Calculations on LaLuZrGa2 [I-4m2] (at 2 GPa) with GGA-PBEsol yield a volume per atom of 23.3 Å^3/atom. With PET-OMat-S (machine-learned potential), we obtain for Cr2Ir [Fd-3m] a volume per atom of 12.4 Å^3/atom. With GGA-PBEsol, we obtain for InGaAl4N3P3 [Cm] (+3% uniaxial strain along [100]) a volume per atom of 15.9 Å^3/atom. Calculations on Ca2Co3Au [R-3m] (+2% biaxial strain in the (10-10) plane) with HSE yield a volume per atom of 19.0 Å^3/atom. Calculations on CuTe [R3m] with r²SCAN+SOC yield a volume per atom of 21.5 Å^3/atom. Measurements on CuTe (Pmmn) find a volume of 21.37 Å³/atom (diffraction). Calculations on TiNbPtAl3 [Amm2] with HSEsol yield a volume per atom of 15.2 Å^3/atom. Calculations on TiCu3 [Pm-3m] with HSE (remark: doubtful) yield a volume per atom of 13.6 Å^3/atom. Calculations on perovskite lanthanum lutetium oxide with PET-OMat-S (machine-learned potential) yield a volume per atom of 14.7 Å^3/atom. With MACE-MPA-0+D3(BJ) (machine-learned potential), we obtain for BaSrTaNbO7 [P1] (remark: doubtful: it relaxed to a cell whose proportions differ from the given one's by over 8%) a volume per atom of 19.4 Å^3/atom. Calculations on HfVI6 [C2/m] (+1.5% biaxial strain in the (0001) plane) with r²SCAN+D3(BJ) yield a volume per atom of 38.8 Å^3/atom. With PET-OMat-S (machine-learned potential), we obtain for Ca4SnN4 [P-1] a volume per atom of 17.0 Å^3/atom. With r²SCAN, we obtain for AlGa7N8 [P3m1] a volume per atom of 11.2 Å^3/atom. With AM05, we obtain for A15 wolfram a volume per atom of 15.7 Å^3/atom. Experiment gives W (Pm-3n) a volume of 16.42 Å³/atom (diffraction). Calculations on CdHg2Zn2S5 [R3m] with GGA-PBEsol yield a volume per atom of 22.6 Å^3/atom. With HISS, we obtain for TaW4 [R-3m] (+1% biaxial strain in the (11-20) plane) a volume per atom of 16.3 Å^3/atom. Calculations on gallium monoarsenide [P4_2/mnm] with r²SCAN-L yield a volume per atom of 24.3 Å^3/atom. In experiments on GaAs (F-43m), the volume is 22.59 Å³/atom (diffraction). With PET-MAD-S 1.6 (machine-learned potential), we obtain for Mo2Al [Fmmm] a volume per atom of 15.3 Å^3/atom. With OFR2, we obtain for Sr2Fe2OSe2F2 [I4/mmm] (at 12 GPa) a volume per atom of 14.6 Å^3/atom. Calculations on TiCrMo [Imma] with HSE yield a volume per atom of 14.8 Å^3/atom. Calculations on Ra2LaMoO6 [Fm-3m] (-1.5% biaxial strain in the (001) plane) with HSE yield a volume per atom of 15.9 Å^3/atom. Calculations on Mo4Al3Pt [Cmm2] with PET-OMat-S (machine-learned potential) yield a volume per atom of 15.4 Å^3/atom. With r²SCAN, we obtain for CoPt2NiSi2 [R3m] (+0.75% biaxial strain in the (0001) plane) a volume per atom of 13.7 Å^3/atom. Calculations on ZrNbN2 [P-6] with optB86b-vdW yield a volume per atom of 12.3 Å^3/atom. Calculations on laitakarite (Bi4Se3) [R-3m] (-4.5% uniaxial strain along [1-100]) with r²SCAN+D3(BJ) yield a volume per atom of 30.4 Å^3/atom. In the lab, unstrained Bi4Se3 (R-3m) shows a volume of 30.08 Å³/atom (diffraction).